First-principles data

AgK3S2 [Ibam]; HSE06; calculated band-gap energy: 3.20 eV
β-GaO2H; r2SCAN+U; average volume per atom: 7.9 Å^3/atom [measured: GaO2H (Pnma): volume 8.19 Å³/atom (diffraction)]
GaLi4RbO4 [C2221]; r²SCAN; ΔHf: -1.97 eV atom⁻¹
TaNaF6 [Fm-3m]; PBE; mass density: 3.42 g/cm³; signed distance to the hull of all other phases (positive above): -101 meV per atom; E_coh per atom: 5.27 eV atom⁻¹
SrFeO4 [I41/amd]; r2SCAN+U; average volume per atom: 15.3 Å^3/atom
LuCl3 [P-31m]; HSE06; calculated band-gap energy: 6.54 eV
TaHfBaRbO6 [F-43m]; r²SCAN; average volume per atom: 13.9 Å^3/atom
CsScBr3 [P63/mmc]; r2SCAN+rVV10; site magnetic moment (max.): 0.28 Bohr magnetons; volume magnetization μ0M: 0.00 T; energy of the lowest non-ferromagnetic order relative to the ferromagnetic state: -2.9 meV per magnetic atom
MnF2 [Fd-3m]; PBE; average volume per atom: 32.2 Å^3/atom [measured: MnF2 (P42/mnm): volume 13.10 Å³/atom (diffraction)]
MgNiC2O6 [R-3]; r²SCAN; average volume per atom: 9.1 Å^3/atom
HoS2 [P21/c]; PBE (remark: 4f moments left out); net magnetization: 0.00 μB per atom
Na5GdO4 [Pmmn]; r²SCAN; ΔHf: -1.92 eV atom⁻¹
TaThON2 [Pnma]; r²SCAN; average volume per atom: 13.1 Å^3/atom
SnLaCsSe4 [P21]; r2SCAN+rVV10; average volume per atom: 33.9 Å^3/atom
Co2MnTaAs2 [I-42d]; PBE; average volume per atom: 15.1 Å^3/atom
ScSrTlF6 [F-43m]; r2SCAN0; calculated minimum direct band gap: 7.95 eV; mass density: 4.40 g/cm³; signed distance to the hull of all other phases (positive above): 59 meV per atom
Bi2PtCs2 [Cmmm], without spin polarization; r2SCAN+rVV10; ΔHf: -0.37 eV atom⁻¹
Ti2CrS4 [C2/m]; r²SCAN; mass density: 3.85 g/cm³; signed distance to the hull of all other phases (positive above): 1 meV per atom; E_coh per atom: 4.97 eV atom⁻¹; density of states at the Fermi level: 0.31 per eV per atom
ZnNi2Sm2 [Immm]; PBE; G: 27.4 GPa; Young's modulus (Y): 74 GPa
NaFeOSe [Pna21], element: Fe; PBEsol+U+V (U and V by linear response); maximum atomic moment m_max within PBEsol+U+V: 3.44 Bohr magnetons
SnKBr3 [P213]; r²SCAN; ΔHf: -1.29 eV atom⁻¹
GaBiO3 [R3c]; r²SCAN; G: 39 GPa; Young's modulus (Y): 105 GPa
CrO3 [R3]; HSE06; calculated minimum direct band gap: 2.17 eV [measured: CrO3 (Ama2): optical gap 2.0 eV]
Fe2Li3P3O8 [Pm]; r2SCAN+U; average volume per atom: 12.3 Å^3/atom
Na2ZnCl4 [Pnma]; r2SCAN+rVV10; ΔHf: -1.85 eV atom⁻¹
Sn2BaAs2 [R-3m]; r2SCAN+rVV10; ΔHf: -0.66 eV atom⁻¹
rock-salt SrS; DD-RSH-CAM with spin-orbit coupling; calculated difference between the lowest direct and fundamental band gaps (E_dir − Eg) in DD-RSH-CAM: 0.53 eV
LiB4N4 [P-6m2]; PBE; ΔHf: -0.96 eV atom⁻¹
CsCaCl3 [R-3c]; r2SCAN+rVV10; mass density: 3.00 g/cm³; signed distance to the hull of all other phases (positive above): -19 meV per atom; E_coh per atom: 4.08 eV atom⁻¹ [measured: CsCaCl3 (Pm-3m): density 2.9 g/cm³]
ZrLiSe2 [P-3m1]; r²SCAN; ΔHf: -1.55 eV atom⁻¹
ordered Sc2I1.5Cl1.5 [Cm]; r2SCAN+rVV10; mass density: 3.77 g/cm³; signed distance to the hull of all other phases (positive above): 31 meV per atom; E_coh per atom: 4.11 eV atom⁻¹
GeO2 [I213]; r²SCAN; ΔHf: -1.65 eV atom⁻¹ [measured: GeO2 (phase not stated): formation enthalpy -580 kJ/mol (298 K)]